Formula, Space group, System, Method, Remark, Result, lab value
KPt2, Fd-3m, -, PBE, -, ΔE_f -0.19 eV atom⁻¹, -
corundum (aluminium oxide), -, -, r2SCAN, -, m_e* 0.40 m0, -
C4 Hf3 Mo1, #166, -, r2SCAN, -, magnetic moment 0.00 μB per atom, -
F2 P3 Sn5, #166, -, r2SCAN, -, magnetic moment 0.00 μB per atom, -
Bi1 O3 Rb1, #221, -, PBEsol with the coupling to phonons, -, Sommerfeld coefficient 15.73 mJ/(mol K²), -
α-Zn2V2O7, C2/c, -, r2SCAN, without LO-TO splitting, top zone-centre optical mode 980 cm-1, -
trilithium arsenide, #194, -, r2SCAN, -, density 2.49 g/cm^3; decomposition energy (negative if stable) -115 meV/atom; cohesion energy 2.72 eV atom⁻¹, "density = 2.42 g/cm³ (hexagonal, calculated from crystal structure)"
B4 Hf1 Ta1, #191, -, r²SCAN+rVV10, -, V/N 9.4 Å^3/atom, -
zirconium silicon selenide, #129, -, rev-vdW-DF2, -, V/N 18.5 Å^3/atom, volume = 18.30 Å³/atom (diffraction)
Bi1 O2 S1 Sm1, #156, "temperature: 300, carriers: holes, doping: 19", perturbation theory (PBEsol), -, AMSET input high-frequency relative permittivity 7.5, -
α-bismuth trioxide, -, -, r²SCAN+rVV10, -, magnetic moment 0.00 μB per atom, -
Na1 O5 Sb1 Ti1, #9, -, r2SCAN, -, magnetic moment 0.00 μB per atom, -